Computed values

| Crystal | Space group | System | Functional | Remark | Result | expt. |
|---|---|---|---|---|---|---|
| Ga₂AlP₂As | #156 | substitutional Sn on the P site (next to 1 Al and 3 Ga), dopant: Sn, 12.5% | PBEsol | - | calculated widest gap near the Fermi level 0.467 eV; calculated gap between filled and empty levels 0.000 eV | - |
| ordered Na₀.₅Li₀.₅NbO₃ | #146 | - | r2SCANh | - | calculated widest gap near the Fermi level 4.435 eV; calculated gap between filled and empty levels 4.435 eV | - |
| tetragonal LiBO₂ | - | - | HSE06@PBE | - | calculated widest gap near the Fermi level 9.201 eV; calculated gap between filled and empty levels 9.201 eV | LiBO2 (P21/c): optical gap 7.56 eV (vacuum-UV transmission cutoff) |
| ordered Mg₀.₈Zn₀.₂O | #166 | substitutional F on the O site (site 3 of 3), 1/20 substitution | r2SCAN0 | - | calculated widest gap near the Fermi level 4.377 eV; calculated gap between filled and empty levels 0.000 eV | - |
| MgZn3O4 | Amm2 | neutral Mg-on-Zn antisite (site 1 of 2), 32-atom cell | HSE06@PBE | - | calculated widest gap near the Fermi level 3.122 eV; calculated gap between filled and empty levels 3.122 eV | MgZn3O4 (alloy, P63mc): band gap 3.83 eV (film, optical absorption) |
| ordered Ga₀.₅Al₀.₅As | #156 | - | r2SCAN | - | calculated widest gap near the Fermi level 1.288 eV; calculated gap between filled and empty levels 1.288 eV | - |
| ordered Hf₀.₅Zr₀.₅S₂ | #10 | - | PBE0@PBE | - | calculated widest gap near the Fermi level 2.522 eV; calculated gap between filled and empty levels 2.522 eV | - |
| m-HfO₂ | - | neutral vacancy on the Hf sublattice, periodic cell with 24 atoms | PBE | doubtful: the moment doesn't fit the electron count, so bands are partly filled on this k-mesh | calculated widest gap near the Fermi level 3.770 eV; calculated gap between filled and empty levels 0.000 eV | undoped HfO2 (monoclinic, P21/c): band gap 6.0 eV (approximate) |
| ZnAl2O4 spinel | Fd-3m | - | WC | - | calculated widest gap near the Fermi level 4.167 eV; calculated gap between filled and empty levels 4.167 eV | - |
| chalcopyrite ZnSnP2 | I-42d | neutral Zn-on-Sn antisite, 32-atom cell | r2SCAN | - | calculated widest gap near the Fermi level 1.204 eV; calculated gap between filled and empty levels 0.000 eV | undoped ZnSnP2 (I-42d): band gap 1.62 eV |
| Li₅TiP₃ | #2 | neutral vacancy on the Ti sublattice, periodic cell with 36 atoms | HSE06 | - | calculated widest gap near the Fermi level 0.984 eV; calculated gap between filled and empty levels 0.000 eV; net spin moment of the cell 2 μB; largest spin moment on one atom 0.516 μB | - |
| GaAl3As4 | Amm2 | neutral Al-on-Ga antisite, 64-atom cell | BLYP+D3 | - | calculated widest gap near the Fermi level 1.326 eV; calculated gap between filled and empty levels 1.326 eV | undoped Ga0.25Al0.75As (alloy, F-43m): band gap 2.0 eV (300 K, indirect, Schottky barrier photoresponse) |
| Rb₂Mg₂SbBi | #99 | - | PBE | - | calculated widest gap near the Fermi level 0.670 eV; calculated gap between filled and empty levels 0.670 eV | - |
| CdZnS2 | R3m | Au substituting for Zn, 1 in 7 | LDA | doubtful: the moment doesn't fit the electron count, so bands are partly filled on this k-mesh | calculated widest gap near the Fermi level 0.878 eV; calculated gap between filled and empty levels 0.000 eV | - |
| rock-salt GaN | Fm-3m | neutral N interstitial, 32-atom cell | HSE06 | - | calculated widest gap near the Fermi level 0.764 eV; calculated gap between filled and empty levels 0.000 eV; net spin moment of the cell 1 μB; largest spin moment on one atom 0.216 μB | undoped GaN (hexagonal (C6v)): band gap 3.5 eV (single crystal, direct) |
| ordered Sr₀.₅Ca₀.₅TiO₃ | #121 | neutral vacancy on the Ti sublattice, periodic cell with 40 atoms | r2SCAN | - | calculated widest gap near the Fermi level 2.038 eV; calculated gap between filled and empty levels 0.000 eV | - |
| wurtzite ZnSe | - | - | optB86b-vdW | - | calculated widest gap near the Fermi level 1.331 eV; calculated gap between filled and empty levels 1.331 eV | band gap 2.8 eV (wurtzite, 0 K, direct) |
| GaAlS₃ | #2 | neutral vacancy on the Ga sublattice, periodic cell with 30 atoms | PBEsol | - | calculated widest gap near the Fermi level 0.906 eV; calculated gap between filled and empty levels 0.085 eV | - |
| ordered Zn₀.₅Cd₀.₅TiO₃ | #146 | - | PBEsol | - | calculated widest gap near the Fermi level 3.114 eV; calculated gap between filled and empty levels 3.114 eV | - |
| beta-K2SO4-type Ba₂SiO₄ | - | substitutional Sn on the Si site, 1/4 substitution | HSE03 | - | calculated widest gap near the Fermi level 4.916 eV; calculated gap between filled and empty levels 4.916 eV | - |
| In₂GaB₃N₃P₃ | #157 | neutral B self-interstitial, periodic cell with 36 atoms | r2SCAN | - | calculated widest gap near the Fermi level 0.468 eV; calculated gap between filled and empty levels 0.000 eV | - |
| ordered MoS₀.₂₅Se₁.₇₅ | #6 | neutral H interstitial defect, periodic cell with 24 atoms | LDA | - | calculated widest gap near the Fermi level 0.568 eV; calculated gap between filled and empty levels 0.000 eV | - |
| Ga₂Al₅As₇ | #1 | neutral Ga-on-Al antisite defect (site 3 of 3), periodic cell with 28 atoms | HSE06 | - | calculated widest gap near the Fermi level 2.165 eV; calculated gap between filled and empty levels 2.165 eV | - |
| Hf₃Ge₃N₈ | #146 | substitutional S on the N site (next to 3 Ge), 1/16 substitution | PBE | - | calculated widest gap near the Fermi level 1.328 eV; calculated gap between filled and empty levels 0.000 eV | - |